DFT results

ZrSSe in P21/m, +0.75% biaxial strain in the (100) plane / DD-r2SCANH / calculated band gap 1.6 eV; vs experimental value: ZrSSe (P-3m1): band gap 1.46 eV (single crystal, n-type, approximate)
calcium trisulfide in Aea2, #41 / vdW-DF3-opt2 / electron effective mass m* 0.63 m0
F₂FeO₂Sr₂ in I4/mmm, #139, -2.4% [110] uniaxial strain / HSE06 (remark: doubtful) / calculated band gap 1.8 eV
cubic boron phosphide, -2% [110] uniaxial strain / GFN1-xTB (tight binding) / cell volume per atom 12 Å^3/atom; vs experimental value: unstrained BP (F-43m): volume 11.77 Å³/atom (diffraction)
ordered HgS₀.₆₂₅Te₀.₃₇₅ in P3m1, #156 / PBEsol / ΔHf -0.1 eV/atom
Fe3GaSi2 in P6/mmm, +0.8% biaxial strain in the (0001) plane / HSE06 / cell volume per atom 14 Å^3/atom
C₃Ti₂W₂ in I4/mmm, #139 / MS-B86bl / calculated band gap 0.0 eV
AuRuZn₂ in Fm-3m, #225 / r2SCAN / density 12.57 g/cm³ / mean nearest-neighbour distance 2.640 Å / unit-cell edge length a 6.096 Å / mean distance d_avg of the 8 nearest atoms from the Au site 2.640 Å
As₃Ga₂In₄P₃ in P3m1, #156, pressurized to 3 GPa / GW (G0W0@HSE06) / calculated direct gap Eg,dir 1.206 eV
GaGe in P4/nmm, #129 / HSE06 / calculated band gap 0.0 eV
ordered Cs₀.₅Rb₀.₅VN₂ in F-43m, #216 / PET-OMAD-S (machine-learned potential) / cell volume per atom 18 Å^3/atom
Ga₂O₆Zn₃ in R3m, #160 / PBEsol (remark: doubtful) / εs 13
ScCu3 in Fm-3m / LDA / cell volume per atom 13 Å^3/atom
Ba3CoO6 in C2/m / HSE06 / ΔHf -1.7 eV/atom
Ba2MnO2Cl2 in I4/mmm / r2SCAN+rVV10 (remark: not the ground state) / density 5.004 g/cm³ / mean nearest-neighbour distance 2.515 Å / unit-cell edge length a 4.265 Å / lattice constant c 15.78 Å / mean distance d_avg of the 4 nearest atoms from the Ba site 2.755 Å
RbK2H2F in I4/mmm / r2SCAN / calculated band gap 4.2 eV
Zn5Se2Te3 in R3m / HSE12s+SOC / calculated band gap 1.3 eV
Ba2IrH5 in I4mm / MACE-MPA-0 (machine-learned potential) / ΔHf -0.6 eV/atom
ordered In₀.₅Ga₀.₅P₀.₅As₀.₅ in P3m1, #156 / r2SCAN (remark: without LO-TO splitting) / highest optical phonon frequency at Γ 362 1/cm
CrGe₂VZr₂ in Immm, #71 / r2SCAN (remark: doubtful: the cells may be in different spin or electronic states, so their differences needn't come from the stated change) / density of states N(E) averaged over approximately EF ± 0.4 eV 0.437 states/eV per atom / highest zone-center phonon frequency of the computed cell 289.6 1/cm
tetragonal SiS2 in I-42d, +0.8% biaxial strain in the (100) plane / PBEsol / strain energy per atom 0.606 meV per atom / ⟨σ∥⟩ (tension positive) 0.559 GPa
spinel titanium disulfide / vdW-DF2 / cell volume per atom 21 Å^3/atom; vs experimental value: TiS2 (C2/m): volume 39.12 Å³/atom (diffraction)
Cd₂Se₃Zn in P3m1, #156, -2% [0001] uniaxial strain / RS-DDH / calculated band gap 1.7 eV; vs experimental value: unstrained Cd2Se3Zn (alloy, P63mc): band gap 1.99 eV (295 K, photoluminescence)
NiAu3 in I4/mmm / PBEsol / electrical resistivity at 300 K 3 μΩ cm
Ca₂S₃Sn in Immm, #71 / PBEsol / ε∞ (isotropic average) 9.128 / zero-frequency electronic refractive index (directional average) 3.021
F₆NiTl in R-3, #148 / PET-OMat-S (machine-learned potential) / elastic constant C44 38.74 GPa / Poisson's ratio (Voigt–Reuss–Hill average) 0.195 / vL (polycrystal) 3.371 km s⁻¹ / transverse elastic wave velocity in the polycrystal 2.074 km s⁻¹ / elastic-constant Debye temperature TD 281.6 K
Ag₂In₃Ir in P2/m, #10 / LAK / density of states N(E) averaged over approximately EF ± 0.2 eV 0.380 states/eV per atom
As₂MoNb in Imm2, #44 / r2SCAN / calculated band gap 0.0 eV
MoSeTe in P3m1 / rVV10 / lowest zone-center optical phonon frequency (negative if imaginary) 112.4 1/cm
Au3AlGa2Se6 in C2/m / PBEsol / cell volume per atom 23 Å^3/atom
WC-type SeZr in P-6m2, #187 / PET-MAD-S 1.6 (machine-learned potential) / cell volume per atom 20 Å^3/atom
InKSe₄Zn₂ in I222, #23 / PET-OMat-S+D3(BJ) (machine-learned potential) (remark: without LO-TO splitting) / highest optical phonon frequency at Γ 310 1/cm